## Ir3Ni3TiW (Pmm2)
PET-OMat-S (machine-learned potential) results
bulk modulus: 255 GPa

## K2O7Zn6 (P4_2/mnm), under biaxial strain of -0.75% in the (100) plane
DFT (r2SCAN) results
lattice constant c: 3.301 Å
density: 4.962 g/cm³
mean distance to the nearest neighbour: 2.038 Å
shortest distance from O to its first shell of neighbours: 1.861 Å
longest distance from O to its first shell of neighbours: 2.072 Å
strain normal to the (100) plane: 1.154 %

## TlVC2 (R3m)
PET-MAD-S 1.6 (machine-learned potential) results
formation energy: 0.89 eV per atom

## CaO6SrTi2 (I-42m)
DFT (LDA) results
remark: doubtful
electron effective mass: 0.79 electron masses

## GeMoSi3W (P4mm), under biaxial strain of +3.6% in the (001) plane
DFT (LDA) results
density of states within about 0.4 eV of the Fermi level: 0.134 states/eV per atom
energy relative to the unstrained cell: 50.70 meV/atom
mean in-plane stress, positive in tension: 15.64 GPa

## PdNi3 (P4/mmm), -2.4% uniaxial strain along [110]
DFT-PBE results
volume: 12.0 Å³ per atom

## Co3Ge2SiW3 (P-62m)
PET-OMat-S (machine-learned potential) results
bulk modulus: 235 GPa

## Co2FePd (P4mm)
DFT (LDA) results
density of states within about 0.2 eV of the Fermi level: 0.903 states/eV per atom
mean Fermi velocity: 3.248 10⁵ m/s
spin polarisation near the Fermi level: -60.38 %
largest spin moment on one atom: 2.693 μB

## Cu2NbTi (P4mm)
SevenNet-0 (machine-learned potential) results
lowest optical phonon at the zone centre (negative if imaginary): 135.1 cm⁻¹

## Co3MnNa3O8 (R-3m)
PBE+U results
magnetic moment: 0.20 μB per atom

## Cl3Cs2I3Pt (R3m)
DFT-PBE results
volume: 40.1 Å³ per atom

## CsICl2 (R-3m)
SevenNet-0 (machine-learned potential) results
remark: doubtful: it relaxed to a cell whose proportions differ from the given one's by over 8%
volume: 38.7 Å³ per atom
observed: volume = 35.27 Å³/atom (diffraction)

## Cu2O3Sr (Cmmm), under biaxial strain of -1% in the (001) plane
DFT-PBE results
density of states within about 0.2 eV of the Fermi level: 0.312 states/eV per atom
energy relative to the unstrained cell: 3.986 meV/atom

## niobium monophosphide (NbP) (P-6m2), biaxially strained by +1.5% in the (0001) plane, cell otherwise fixed
DFT-PBEsol results
density of states within about 0.2 eV of the Fermi level: 0.277 states/eV per atom
mean Fermi velocity: 3.119 10⁵ m/s
energy relative to the unstrained cell: 8.380 meV/atom
mean in-plane stress, positive in tension: 5.645 GPa

## Cu3Mg2O5 (R3m)
DFT-PBEsol results
density: 4.653 g/cm³
mean distance to the nearest neighbour: 1.939 Å
lattice constant a: 3.197 Å
lattice constant c: 38.61 Å
mean distance from the Cu site to its 4 nearest neighbours: 1.942 Å

## C2HfSn (Cm), sheared by +4.5% between the [010] and [001] axes
DFT-PBE results
calculated band gap: 1.72 eV

## RhPd (P4/mmm)
AM05 results
volume: 13.9 Å³ per atom

## galena (lead monosulfide), under 4 GPa pressure
DFT-PBEsol results
shear modulus (Hill average): 35.99 GPa
Young's modulus (Hill average): 93.33 GPa
elastic constant C11: 192.2 GPa
elastic constant C12: 18.69 GPa
elastic constant C44: 18.06 GPa
Poisson's ratio (Hill average): 0.297
observed: PbS (Fm-3m) at ambient pressure: C44 = 25 GPa (single crystal), Poisson's ratio = 0.267 (treated as isotropic solid); PbS (galena, Fm-3m) at ambient pressure: shear modulus = 31.9 GPa (single crystal, 298 K), C12 = 29.8 GPa (single crystal, 298 K); PbS (rock salt, Fm-3m) at ambient pressure: Young's modulus = 70.2 GPa (ultrasonic sound velocity), C11 = 127 GPa (300 K)

## HgInGaS4 (Aem2)
PET-OMat-S (machine-learned potential) results
bulk modulus: 31 GPa

## CN2Nb2Ta (C2), under biaxial strain of +2.4% in the (100) plane
PET-OMat-S (machine-learned potential) results
volume: 11.6 Å³ per atom

## AuBi4 (P4/nbm), lattice fixed to that of PtBi4
DFT-PBE results
mean distance to the nearest neighbour: 3.003 Å
mean distance from the Au site to its 8 nearest neighbours: 3.003 Å

## tetragonal WSi2 (I4/mmm), -3.6% uniaxial strain along [001]
DFT-PBE results
density of states within about 0.2 eV of the Fermi level: 0.083 states/eV per atom
energy relative to the unstrained cell: 31.76 meV/atom
uniaxial stress, positive in tension: -21.05 GPa

## In2Al2P3Sb (Amm2)
DFT-PBEsol results
volume: 24.8 Å³ per atom

## HfTe4W, 2D sheet, lattice fixed to that of WMoTe4
DFT (LDA) results
work function: 5.01 eV